Simulation summary

PBE gives Pt2ZrIn in Fm-3m a compression modulus of 160 GPa.
r2SCAN gives Sr4Co2Fe2O11 in Pmm2 a density of 5.51 g/cm³, an E_hull (compound itself excluded from the hull) of 68 meV atom⁻¹ and a cohesive energy Ec of 5.17 eV per atom.
r2SCAN gives Na4SiO4 in P-1 a density of 2.69 g/cm³ and a cohesive energy Ec of 4.54 eV per atom. As measured, Na4SiO4 (P-1) has a density of 2.5 g/cm³.
PBE predicts that CsCu2F6 in I41/amd has a mean atomic volume of 15.6 Å³ per atom.
r2SCAN gives Li3CoNiGa3 in R3m a density of 5.80 g/cm³, an E_hull (compound itself excluded from the hull) of 68 meV atom⁻¹, a cohesive energy Ec of 3.09 eV per atom and a DOS at EF of 0.42 per eV per atom.
r²SCAN+rVV10 predicts that LuSiSe3 in R-3 has a mean atomic volume of 25.7 Å³ per atom.
r2SCAN predicts that KLaTiO4 in P4/nmm has a mean atomic volume of 14.8 Å³ per atom. As measured, KLaTiO4 (P4/nmm) has a volume of 14.20 Å³/atom (298 K, diffraction).
r²SCAN+rVV10 predicts that Ba2RuCl6 in Fm-3m has a density of 4.50 g/cm³, an E_hull (compound itself excluded from the hull) of 46 meV atom⁻¹ and a cohesive energy Ec of 4.33 eV per atom.